Simulation summary

PBE+U run on KNi2F6 in C2/c finished: ΔE_f = -2.35 eV/atom
DFT (PBEsol) run on CrFeIr4Ge2 in R-3m, #166 finished: ΔE_f = 0.00 eV/atom
r²SCAN+SOC run on ordered Ta0.5Nb0.5W in P2/m, #10 (remark: doubtful: it includes the strain energy of another functional's geometry) finished: ΔE_f = -0.04 eV/atom
DFT (PBE) run on Al2TeO6 in Cmmm, #65 finished: ΔE_f = -1.99 eV/atom
DFT (PBE) run on Ru3Ag in Cmmm, #65 (remark: doubtful: it includes the strain energy of another functional's geometry) finished: ΔE_f = 0.56 eV/atom
r2SCAN meta-GGA run on Mn6NiAlC2 in P4/mmm, #123 (remark: doubtful) finished: ΔE_f = -0.16 eV/atom
DFT (PBEsol) run on HgSnBi2 in R3m finished: ΔE_f = 0.13 eV/atom
SCAN run on Ga3AlB2N6 in P3m1 (remark: doubtful: it includes the strain energy of another functional's geometry) finished: ΔE_f = -0.06 eV/atom
DFT (PBE) run on Au2CuClBr2 in P3m1, #156 finished: ΔE_f = 0.05 eV/atom
r²SCAN+rVV10 run on ordered MoS0.5SeTe0.5 in P3m1, #156 (remark: doubtful: it includes the strain energy of another functional's geometry) finished: ΔE_f = -0.67 eV/atom
PET-OMAD-S+D3(BJ) (machine-learned potential) run on In2BN3 in Cmc21, #36 finished: ΔE_f = -0.33 eV/atom
DFT (PBEsol) run on Ca2AlNbO6 in P4/mmm, #123 (remark: doubtful: it includes the strain energy of another functional's geometry) finished: ΔE_f = -3.01 eV/atom
DFT (PBE) run on Li2PtOsO6 in R-3, #148 finished: ΔE_f = -1.19 eV/atom
DFT-LDA run on Ru4PdNi3Si4 in Pm (remark: doubtful: it includes the strain energy of another functional's geometry) finished: ΔE_f = -0.47 eV/atom
r²SCAN+D3(BJ) run on TlGaS2 in P-6m2, #187 finished: ΔE_f = -0.49 eV/atom
MACE-MPA-0 (machine-learned potential) run on ordered Sn0.5Ge0.5Se in R-3m, #166 finished: ΔE_f = -0.32 eV/atom
r²SCAN+D3(BJ) run on 2H epsilon-GaSe finished: ΔE_f = -0.68 eV/atom [experiment: formation enthalpy = -159 kJ/mol (298 K)]
MACE-MPA-0 (machine-learned potential) run on ordered ZnSe0.5Te0.5 in P-6m2, #187 finished: ΔE_f = -0.28 eV/atom
r2SCAN meta-GGA run on CsRbPt3S4 in Cmmm finished: ΔE_f = -0.88 eV/atom
DFT (PBE) run on YSc2InN4 in I4/mmm, #139 (remark: doubtful: it includes the strain energy of another functional's geometry) finished: ΔE_f = -1.22 eV/atom
DFT (PBE) run on VCu2Sn in Ama2 finished: ΔE_f = 0.08 eV/atom
RPBE run on Pb2FeNbO6 in P4/mmm, #123 (remark: doubtful) finished: ΔE_f = -1.52 eV/atom
DFT-LDA run on Ta2O5 in Pbam, #55 finished: ΔE_f = -3.05 eV/atom [experiment: Ta2O5 (phase not stated): formation enthalpy = -2091.6 kJ/mol, or -3.0969 eV/atom (298 K)]
DFT (PBE) run on YAlO3 in P3m1, #156 finished: ΔE_f = -2.98 eV/atom [experiment: YAlO3 (perovskite, Pnma): formation enthalpy = -1813.4 kJ/mol (298 K)]
DFT (PBE) run on Zr6MnTe2 in P-62m (remark: doubtful) finished: ΔE_f = -0.51 eV/atom
LAK run on NaLi2F3 in P2/m, #10 (remark: doubtful: it includes the strain energy of another functional's geometry) finished: ΔE_f = -3.15 eV/atom
r2SCAN meta-GGA run on HfSi2N4 in Cc, #9 (remark: doubtful: it includes the strain energy of another functional's geometry) finished: ΔE_f = -1.28 eV/atom
DFT (PBE) run on TiIrSi2 in P4/mmm finished: ΔE_f = -0.53 eV/atom
DFT (PBE) run on ZnSnPBi in I212121 (remark: doubtful: it includes the strain energy of another functional's geometry) finished: ΔE_f = 0.00 eV/atom
DFT (PBEsol) run on LaSb5O12 in R-3m, #166 finished: ΔE_f = -1.74 eV/atom
DFT (PBEsol) run on Ba2BiNbO6 in Amm2, #38 finished: ΔE_f = -2.45 eV/atom
DFT (PBEsol) run on Cd4AsPCl2 in P1, #1 finished: ΔE_f = -0.37 eV/atom